First-principles data

HSE predicts that the (11-20) surface of trigonal CsGaBiH (space group #156) (13.6 Å thick film) has a calculated minimum direct band gap of 1.568 eV.

mBEEF predicts that the (10-10) surface of MgSc2SnO6 (space group P-3m1) (11.6 Å film) has a calculated minimum direct band gap of 1.962 eV.

HSE06+D3(BJ) predicts that a two-dimensional crystal of monoclinic Bi2Sb2S3Te3 (space group #6) (1L) has a calculated minimum direct band gap of 1.452 eV and an orientationally averaged effective hole mass (harmonic average) of 0.416 m_e.

HSEsol gives the (100) surface of tetragonal AcZnAsO (space group #129) (4.1 Å thick film) a calculated minimum direct band gap of 1.659 eV.

rVV10 predicts that hexagonal NiO2 (nickel dioxide) (space group #186) (remark: doubtful: it relaxed to a cell whose proportions differ from the given one's by over 8%) has a calculated minimum direct band gap of 0.970 eV.

HSE predicts that the (11-20) surface of layered LiRhO2 (space group R-3m) (7.6 Å film) has a calculated minimum direct band gap of 0.789 eV.

HSE predicts that the (11-20) surface of rhombohedral In4GaAs5 (space group #160) (6.4 Å thick film) has a calculated minimum direct band gap of 1.339 eV. Experiment gives In0.8Ga0.2As (alloy, zinc blende, F-43m) a band gap of 0.56 eV (film, 77 K, photoluminescence).

GGA-PBEsol gives the (100) surface of CdHg2SeTe2 (space group Imm2) (4.5 Å film) a calculated minimum direct band gap of 1.114 eV.

rev-vdW-DF2 predicts that the (100) surface of barite-type barium chromate (13.5 Å thick film) has a calculated minimum direct band gap of 2.490 eV. Measurements on bulk BaCrO4 (Pnma) find a band gap of 2.63 eV (powder, UV-visible diffuse reflectance).

HISS gives the (11-20) surface of hexagonal SrAgP (space group #194) (4.4 Å thick film) a calculated minimum direct band gap of 1.206 eV.

LDA gives the (010) surface of monoclinic GaAl2PSb2 (space group #8) (10.5 Å thick film) a calculated minimum direct band gap of 0.993 eV.

HISS gives a two-dimensional crystal of monoclinic YInI6 (space group #5) (2-layer stack) a calculated minimum direct band gap of 3.059 eV.

r²SCAN gives a slab cut parallel to the (11-20) plane of RbNaTlBi (~11 Å thick, indexed on the ordered crystal's axes) a calculated minimum direct band gap of 0.929 eV.

r²SCAN gives the (101) surface of tetragonal MgIn2Se4 (magnesium indium selenide) (space group #121) (20.7 Å thick film) a calculated minimum direct band gap of 1.312 eV.

HSE predicts that monoclinic SrRhBi (space group #11) (remark: doubtful) has a calculated minimum direct band gap of 0.768 eV.

GGA-PBEsol gives the (100) surface of Cs3H2F (space group I4/mmm) (6.5 Å film) a calculated minimum direct band gap of 1.832 eV.